At the PET-OMAD-S (machine-learned potential) level, Pd5Ag3 (Cmmm) (+1.6% [010] uniaxial strain, lateral dimensions fixed) (remark: without LO-TO splitting) shows a maximum zone-center phonon frequency (no LO-TO splitting) of 204 1/cm. According to DFT-r2SCAN, Ca2TlIO6 (R3) has a calculated electronic band gap of 3.0 eV. According to DFT-PBEsol, β-YPS (C2/m) has a shear modulus (VRH average) of 59.49 GPa, a polycrystalline Young's modulus (Hill) of 157.0 GPa, a max. Γ phonon freq. (computed cell) of 1067 1/cm, a polycrystalline Poisson's ratio ν (Hill average) of 0.319, a polycrystalline longitudinal sound velocity of 7.457 km/s and a S-wave velocity of the polycrystalline material of 3.842 km/s. Measurements on it find a shear modulus of 65 GPa, a Young's modulus of 188 GPa (beta (type C), ceramic, 300 K, nanoindentation) and a Poisson's ratio of 0.32. According to DFT-r2SCAN, BaCa8As5P (P1) has a polycrystalline longitudinal sound velocity of 4.609 km/s, a S-wave velocity of the polycrystalline material of 2.570 km/s and a θD from the mean sound velocity of 274.9 K. According to DFT-r2SCAN, BaPtSe6 (P-1) has a hole eff. mass (directional harmonic avg.) of 0.799 m0. According to DFT-PBEsol, CdMg3Se2STe (Cm) has a ΔEf of -1.0 eV atom⁻¹. According to N12, CaIrZn (Imma) has a D(E) averaged from about 0.2 eV below to about 0.2 eV above EF of 0.741 states/eV per atom. At the DFT-HSE06 level, CaIrMnSi2 (I-4m2) shows a cell volume per atom of 17 Å³ per atom. At the optB88-vdW level, HfS3 (P21/m) (remark: without LO-TO splitting) shows a maximum zone-center phonon frequency (no LO-TO splitting) of 496 1/cm. In experiments on HfS3 (P21/m), the highest zone-centre phonon is 524 cm⁻¹ (monoclinic P2_1/m, single crystal, 300 K, Raman). According to BEEF-vdW, LiIBr2 (P6_3/mmc) (remark: without LO-TO splitting) has a maximum zone-center phonon frequency (no LO-TO splitting) of 408 1/cm. According to DFT-r2SCAN, Cu2InAlSe3S (P1) has a cell volume per atom of 22 Å³ per atom. According to DFT-PBEsol, Y6MoO12 (R-3) (+4.5% [11-20]/[1-100] shear strain) has a min. optical phonon freq. at Γ (imag. as negative) of 104.0 1/cm, a mean electronic dielectric constant ε∞ of 4.919 and a long-wavelength index of refraction (isotropic average) of 2.218. According to evGW@r2SCAN, Ba2SeSI2 (C2) has a calculated electronic band gap of 3.4 eV. At the DFT-r2SCAN level, LiNbTeO6 (R3) shows a cell volume per atom of 11 Å³ per atom. According to r2SCAN+D3(BJ), InGaSSe (Cm) (ε_biax = -0.75% in the (001) plane) has an a of 10.87 Å, a length of lattice vector b of 3.783 Å, a length of lattice vector c of 4.930 Å, a D_calc of 5.145 g/cc, an average distance from each atom to its closest neighbor of 2.450 Å and a shortest Ga–neighbor distance in the first coordination shell of 2.367 Å. At the DFT-r2SCAN level, NaZr2BiTe2 (R-3m) (under 4.5 GPa pressure) (remark: without LO-TO splitting) shows a maximum zone-center phonon frequency (no LO-TO splitting) of 214 1/cm. According to DFT-r2SCAN, Mo2RuRh3Si2 (I4mm) (-1.6% uniaxial strain along [110]) has an a of 3.917 Å, a length of lattice vector c of 13.94 Å, a D_calc of 10.22 g/cc, an average distance from each atom to its closest neighbor of 2.520 Å, a shortest Ru–neighbor distance in the first coordination shell of 2.440 Å and a distance from Ru to its farthest first-shell neighbor of 2.440 Å. According to DFT-PBEsol, AlGa2B6 (R-3m) has a calculated electronic band gap of 0.0 eV. At the SCAN0 level, MgHgTe2 (I-42d) shows a calculated lowest direct band-gap energy E_dir of 2.226 eV. At the rVV10 level, Ti2ZrSnS8 (Cm) shows a D_calc of 3.554 g/cc, an average distance from each atom to its closest neighbor of 2.484 Å, an a of 24.12 Å, a length of lattice vector b of 3.594 Å, a length of lattice vector c of 6.254 Å and an interaxial angle β in the conventional cell of 104.3 deg. At the PET-OMat-S (machine-learned potential) level, NbMoCu2Al4 (P-4m2) shows a min. optical phonon freq. at Γ (imag. as negative) of 102.6 1/cm. At the DFT-HSE06 level, RbMg4Sb3 (P4/mmm) (under 2 GPa pressure) shows a cell volume per atom of 29 Å³ per atom. According to DFT-PBEsol, YScIn2N4 (P4mm) has an electron band mass of 0.28 m0. According to optB86b-vdW, Zr3Si3N8 (R-3m) has an electron band mass of 0.52 m0. According to AM05, ScCoRhSi2 (I-4m2) has a ΔEf of -1.0 eV atom⁻¹. At the DFT-r2SCAN level, VNbAs2P2 (Cm) shows a cell volume per atom of 16 Å³ per atom. According to DFT-HSE06, Sr2SbAsH2 (Pm) has a cell volume per atom of 24 Å³ per atom. According to BEEF-vdW, InB2P2Sb (P3m1) has a D(E) averaged from about 0.2 eV below to about 0.2 eV above EF of 0.118 states/eV per atom, a shear modulus (VRH average) of 51.40 GPa, a polycrystalline Young's modulus (Hill) of 127.8 GPa, a single-crystal elastic constant C11 of 136.8 GPa, a single-crystal elastic constant C12 of 49.68 GPa and a single-crystal elastic constant C13 of 41.55 GPa. According to PBEsol+DMFT, InVSe2 (P-6m2) (+0.75% [0001]/[1-100] shear strain) has a maximum PM-phase persistent d-shell moment of 0.383 Bohr magnetons, a maximum instantaneous local moment of a d shell of 1.910 Bohr magnetons and a quasiparticle mass renormalisation of 1.345. At the rSCAN level, Cs2MnCl4Br2 (I4/mmm) shows a largest on-site spin moment of 3.129 Bohr magnetons. At the DFT-HSE06 level, MgBi2HfO6 (R3) (+1.5% shear strain between [11-20] and [0001]) shows a calculated lowest direct band-gap energy E_dir of 4.465 eV, an elastic strain energy of 0.293 meV/atom and a shear stress component of 0.431 GPa. At the AM05 level, In2Sc2Zr (I4/mmm) shows a D(E) averaged from about 0.2 eV below to about 0.2 eV above EF of 1.058 states/eV per atom.